Simulation summary

Within PBE, Ga4AsPSb2 (P-4m2) is found to have an a-axis length of 4.189 Å, a lattice constant c of 23.70 Å, a mass density of 5.016 g/cm^3, an avg. NN distance rNN of 2.531 Å, a shortest P–neighbor distance in the first coordination shell of 2.465 Å and a longest center-to-vertex distance in the P coordination polyhedron of 2.465 Å.

BaPbTi2O6 (Pmm2, no. 25) (under uniaxial strain of +2% in the [001] direction, other dimensions fixed) was studied in PBE, where its calculated band-gap energy equals 2.09 eV.

Within r2SCAN, Hf2Ti2VN5 (C2/m, no. 12) (+1% equibiaxial strain in (001)) is found to have a volume per atom of 10.4 A^3/atom.

Within PBE, marcasite-type nickel diarsenide (+1.6% equibiaxial strain in (001)) is found to have a density of states within about 0.2 eV of the Fermi energy of 0.428 states/eV per atom, an energy difference ΔE with respect to the unstrained lattice of 5.071 meV atom⁻¹ and a ⟨σ∥⟩ (tension positive) of 2.925 GPa.

Within WC, ordered InP0.8As0.2 (I-4, no. 82) (remark: doubtful: it includes the strain energy of another functional's geometry) is found to have a formation energy of -0.22 eV/atom.

Within LDA (VWN), TaWS2Se2 (P3m1) (at 2 GPa) is found to have a calculated band-gap energy of 0.00 eV.

Within r2SCAN, NaBiTe2 (P4/mmm, no. 123) (remark: doubtful) is found to have a density of states within about 0.2 eV of the Fermi energy of 0.186 states/eV per atom.

Within vdW-DF-cx, ordered Cd0.5Zn0.5S (P3m1, no. 156) is found to have an elastic modulus C33 of 123.7 GPa and an elastic modulus C44 of 19.97 GPa.

Within LAK, trigonal tellurium (remark: doubtful: it relaxed to a cell whose proportions differ from the given one's by over 8%) is found to have a calculated direct gap Eg,dir of 1.117 eV. When it is measured, the band gap is 0.32 eV (298 K).

Within HSE06, Zn5HgSe2Te4 (P3m1) is found to have a calculated direct gap Eg,dir of 0.522 eV.

rutile tin dioxide was studied in SevenNet-0 (machine-learned potential), where its volume per atom equals 12.6 A^3/atom. Experiment gives it a volume of 11.97 Å³/atom (diffraction).

Within SCAN, In4Al2B2Sb3As5 (Amm2, no. 38) (remark: doubtful: it includes the strain energy of another functional's geometry) is found to have a formation energy of -0.06 eV/atom.

PbHfO2S (P4/mmm, no. 123) (external pressure of 6 GPa) was studied in r2SCAN, where its volume per atom equals 16.7 A^3/atom.

LaRu2As2 (I4/mmm, no. 139) was studied in PBE, where its lowest ω_opt(Γ) (< 0 if imaginary) equals 88.08 cm⁻¹.

MnFe (Pm-3m, no. 221) was studied in LDA, where its volume per atom equals 10.3 A^3/atom.

titanium trisulfide (P2_1/m, no. 11) (-0.75% equibiaxial strain in (001)) was studied in GFN1-xTB (tight binding), where its volume per atom equals 16.0 A^3/atom. In the lab, unstrained TiS3 (P21/m) shows a volume of 18.12 Å³/atom (293 K, diffraction).

Within HSE03, Bi2RuFeO6 (R3, no. 146) (remark: doubtful) is found to have a magnetization M of 0.40 μB per atom.

Within HSEsol, a freestanding sheet of SnSSe is found to have an E_vac − E_CBM of 5.08 eV.

Within PBEsol, N-phase sodium niobate is found to have a highest Gamma-point phonon wavenumber of the calculated cell of 904.5 cm⁻¹.

Within PBEsol, Hf2Zr3O10 (I4/mmm) (+3.6% biaxial strain in the (001) plane, other dimensions held) is found to have a me* of 0.83 m_0.

WMoSe4 (P-6m2) was studied in PBE+U+D3(BJ), where its calculated band-gap energy equals 0.81 eV. In the lab, Mo0.5W0.5Se2 (monolayer, P63/mmc) shows an optical gap of 1.65 eV (monolayer, 12 K, photoluminescence).

Within LAK, Ba2ZrTiO6 (Fm-3m) is found to have a calculated direct gap Eg,dir of 2.863 eV.

ordered In0.625Ga0.375N (P-4, no. 81) was studied in GFN1-xTB (tight binding), where its G_VRH equals 37.22 GPa, its E_VRH equals 97.40 GPa, its elastic modulus C11 equals 119.0 GPa, its elastic modulus C12 equals 68.31 GPa, its elastic modulus C13 equals 66.96 GPa and its elastic modulus C33 equals 120.7 GPa.

Within PET-OMAD-S (machine-learned potential), silica (Cmcm, no. 63) (+1% equibiaxial strain in (100)) is found to have a volume per atom of 18.5 A^3/atom. In experiments on unstrained SiO2 (P3221), the volume is 12.55 Å³/atom (diffraction).